DFT results

| Crystal | Symmetry | Case | Method | Remark | Result | lab value |
|---|---|---|---|---|---|---|
| CN | Pnnm, #58 | - | DFT-PBEsol | - | volume 6.1 Å³/atom | - |
| NaAgI₆ | P-1, #2 | - | hybrid DFT (HSE06) | doubtful | hole mass (harmonic mean over directions) 0.944 m_e | - |
| Na3Sr3Sb2Bi | P-62m | - | DFT (r2SCAN) | - | volume 32.4 Å³/atom | - |
| VNiGe | P-6m2 | +3% shear strain between [0001] and [1-100] | SCAN | - | density of states within about 0.2 eV of the Fermi level 1.002 states/eV per atom; mean Fermi velocity 1.897 10⁵ m/s | - |
| ZrTa2Fe3 | P4/mmm | - | EAM (force field) | - | volume 14.4 Å³/atom | - |
| RbTiBr₃ | P6₃/mmc, #194 | - | DFT-PBEsol | - | volume 28.6 Å³/atom | - |
| Y₂Pt₂O₅ | P4₂/m, #84 | - | HSE12s | - | theoretical smallest direct gap 3.681 eV | - |
| SiC₂N₄ | Pn-3m, #224 | +3% (001) biaxial strain | HSE06+BSE | - | binding energy of the lowest direct exciton 1.988 eV; energy of the lowest bright exciton 4.294 eV; refractive index at 589 nm with excitons 1.731 | - |
| C10H8ClNO2S | P-1 | - | HSE06+D3 | - | theoretical band gap 4.98 eV | - |
| L12 HfPt3 | Pm-3m | - | PET-OMat-S (machine-learned potential) | - | longitudinal speed of sound in a polycrystal 4.315 km/s; transverse speed of sound in a polycrystal 2.270 km/s; elastic Debye temperature 297.8 K | - |
| Ta2InSe2S2 | Cm | - | PET-OMat-S (machine-learned potential) | - | transverse speed of sound in a polycrystal 1.616 km/s; elastic Debye temperature 187.0 K | - |
| Ce₂GeCl₂ | P-3m1, #164 | at 2 GPa | rev-vdW-DF2 | - | lattice constant a 4.196 Å; lattice constant c 8.600 Å; density 5.367 g/cm³; mean distance to the nearest neighbour 2.866 Å; shortest distance from Ge to its first shell of neighbours 2.941 Å; longest distance from Ge to its first shell of neighbours 2.941 Å | - |
| YBiO4 | I41/amd | - | DFT (LDA) | - | theoretical band gap 0.91 eV | - |
| Y₃Cu₂Pd₂Ga₄ | Cm, #8 | (001) in-plane biaxial strain of +4.5%, no out-of-plane cell relaxation | DFT (r2SCAN) | - | mean distance to the nearest neighbour 2.716 Å; shortest distance from Pd to its first shell of neighbours 2.591 Å; longest distance from Pd to its first shell of neighbours 3.228 Å | - |
| HfZrB₄ | P6/mmm, #191 | -2% (10-10) biaxial strain | r2SCAN+D3(BJ)-ATM | - | volume 9.7 Å³/atom | - |
| Heusler FeCo₂Ge | - | (001) in-plane biaxial strain of +2%, no out-of-plane cell relaxation | DFT (r2SCAN) | - | theoretical band gap 0.00 eV | - |
| CsAgAu2Se2 | C2/c | - | hybrid DFT (HSE06) | - | formation energy -0.58 eV/atom | - |
| C₅H₅ClIAs | P2₁/m, #11 | - | r2SCAN+D3(BJ)-ATM | doubtful | hole mass (harmonic mean over directions) 3.110 m_e | - |
| MgAl₂GeO₆ | P-3m1, #164 | -0.8% (0001) biaxial strain | DFT (LDA) | - | energy relative to the unstrained cell 1.734 meV/atom; mean in-plane stress, positive in tension -3.402 GPa | - |
| CuV₂O₆ | P-1, #2 | uniaxially strained by +2% along [001], zero transverse strain | PBEsol+DMFT | - | largest lasting moment of a d shell in the paramagnet 0.813 μB; largest instantaneous moment of a d shell 0.937 μB | - |
| CuIn₄AlO₈ | F-43m, #216 | - | MACE-MPA-0 (machine-learned potential) | - | formation energy -1.67 eV/atom | - |
| PdAgZnAl | P-43m | - | hybrid DFT (HSE06) | - | density of states within about 0.4 eV of the Fermi level 0.243 states/eV per atom | - |
| La₂Ni₂SnSiN₂ | P4mm, #99 | - | DFT (r2SCAN) | - | elastic constant C33 232.1 GPa; elastic constant C44 73.07 GPa; Poisson's ratio (Hill average) 0.305; longitudinal speed of sound in a polycrystal 5.345 km/s; transverse speed of sound in a polycrystal 2.830 km/s; elastic Debye temperature 368.6 K | - |
| C₇H₅NO₅ | P-1, #2 | +1.5% (001) biaxial strain | HSE06+D3 | - | volume 10.0 Å³/atom | unstrained C7H5NO5 (P-1): volume 9.91 Å³/atom (120 K, diffraction) |